According to DD-RSH-CAM, Al5As4Sb (space group I-4m2, tetragonal) (+0.5% uniaxial strain along [001]) has a computed E_gap of 1.84 eV.
At the PBEsol level, half-Heusler NbFeBi shows a formation energy from the elements of -0.02 eV atom⁻¹.
According to PBEsol, LaCuAu2 (space group I4/mmm, tetragonal) has a computed E_gap of 0.00 eV.
At the r²SCAN level, TiWVC3 (space group P3m1, trigonal) shows a formation energy from the elements of -0.53 eV atom⁻¹.
When Fe (Im-3m) is measured, the volume is 11.70 Å³/atom (8 K, diffraction). At the PBEsol level, hcp Fe shows a mean atomic volume of 9.8 Å³/atom.
At the rVV10 level, SiH3Br (space group Pmn21, orthorhombic) shows a frequency of the lowest Γ-point optical mode (negative values denote imaginary frequencies) of 35.68 cm^-1.
According to HSE06, RuNiGaAl (space group Pmmm, orthorhombic) has a computed E_gap of 0.00 eV.
At the optB88-vdW level, CrIr3 (space group P2/m, monoclinic) (remark: not the ground state) shows a N(E) within ~0.4 eV of EF of 1.037 states/eV per atom and a maximum local spin moment of 1.269 Bohr magnetons.
According to HSE06, Ba2LaTaO6 (space group R-3, rhombohedral) has a mass per unit volume of 7.120 g/cm3, a mean nearest-neighbor separation of 2.179 Å, a cell length a of 6.141 Å, a cell length c of 14.79 Å and a mean bond length between the La site and its 6 nearest neighbours of 2.384 Å.
At the PET-MAD-S 1.6 (machine-learned potential) level, Ag2PbSnCl6 (space group R3) shows a formation energy from the elements of -1.00 eV atom⁻¹.
When YPd2Sn (D0_3 (BiF3 type), Fm-3m) at ambient pressure is measured, the band gap is 0 eV (a metal, no gap). According to HSEsol, YPd2Sn (space group Fm-3m) (at 2.5 GPa) has a computed E_gap of 0.00 eV.
According to r²SCAN, MgMnC2O6 (space group R-3, rhombohedral) (-1.5% biaxial strain in the (10-10) plane, other dimensions held) has a magnetic moment per atom of 0.50 μB/atom.
At the optB88-vdW level, V2Pt3Zn (space group P4/mmm, tetragonal) shows a N(E) within ~0.2 eV of EF of 0.593 states/eV per atom.
According to optPBE-vdW, TaIrAl (space group Imma, orthorhombic) has a formation energy from the elements of -0.58 eV atom⁻¹.
According to HSEsol, Nb5Ni (space group P4/mmm) has a B0 of 196 GPa.
According to r²SCAN, Zr2CuH2 (space group I4/mmm) has a frequency of the lowest Γ-point optical mode (negative values denote imaginary frequencies) of 126.9 cm^-1.
According to HSE06+D3(BJ), SbScSe2Te (space group Cm, monoclinic) has an electron effective mass of 0.50 m_0.
According to LDA, BePbZn2S4 (space group I-42m, tetragonal) has a computed lowest direct bandgap of 1.942 eV.
Experimentally, Zr2Si (I4/mcm) has a formation enthalpy of -50 kcal/mol (CuAl2 type, 298 K). According to PET-MAD-S 1.6 (machine-learned potential), Zr2Si (space group I4/mcm, tetragonal) has a formation energy from the elements of -0.84 eV atom⁻¹.
At the sX-LDA level, MnFeSe2 (space group P-4m2, tetragonal) shows a computed E_gap of 0.00 eV.
At the HSE06 level, MgHg3S2Te2 (space group Amm2, orthorhombic) shows a computed E_gap of 0.52 eV.
At the HSE06 level, Mo3WO12 (space group P1) shows a mean atomic volume of 13.7 Å³/atom.
At the LDA level, Be4SeTe3 (space group P-4m2, tetragonal) (at 6 GPa) shows a frequency of the lowest Γ-point optical mode (negative values denote imaginary frequencies) of 77.93 cm^-1.
According to r²SCAN, Ge2BiGaTe5 (space group Cm, monoclinic) (on the lattice of Ge2BiSbTe5) has a mean nearest-neighbor separation of 2.733 Å and a mean bond length between the Ga site and its 6 nearest neighbours of 3.027 Å.
According to HSE06, Pd2Cu3In3 (space group P-62m, hexagonal) has a frequency of the lowest Γ-point optical mode (negative values denote imaginary frequencies) of 54.76 cm^-1.
As measured, unstrained NaCl (Fm-3m) has a volume of 22.42 Å³/atom (295 K, diffraction). At the PET-OMAD-S (machine-learned potential) level, NaCl (+2.4% biaxial strain in the (110) plane) shows a mean atomic volume of 22.8 Å³/atom.
According to PBEsol, GaInAsSb (space group P3m1, trigonal) (+0.75% biaxial strain in the (11-20) plane) (remark: without LO-TO splitting) has a highest optical phonon frequency at Γ of 245 cm^-1.
At the rVV10 level, Pt5Se6Te4 (space group P3m1) (at 0.5 GPa) shows a N(E) within ~0.4 eV of EF of 0.365 states/eV per atom.
Measurements on CdSe (P63mc) find a volume of 28.05 Å³/atom (diffraction). According to PET-OMAD-S (machine-learned potential), CdSe (space group P42/mnm, tetragonal) has a mean atomic volume of 29.6 Å³/atom.
At the LDA level, IrGe (space group P4/nmm, tetragonal) (on the lattice of NiGe) shows a N(E) within ~0.2 eV of EF of 0.723 states/eV per atom and an avg. Fermi velocity vF of 4.384 10⁵ m/s.
According to TM, AuSn (space group P6/mmm, hexagonal) has a N(E) within ~0.2 eV of EF of 0.479 states/eV per atom.
At the PET-OMat-S (machine-learned potential) level, AgHg2GaS4 (space group I-42m, tetragonal) (+1% biaxial strain in the (001) plane) (remark: without LO-TO splitting) shows a highest optical phonon frequency at Γ of 308 cm^-1.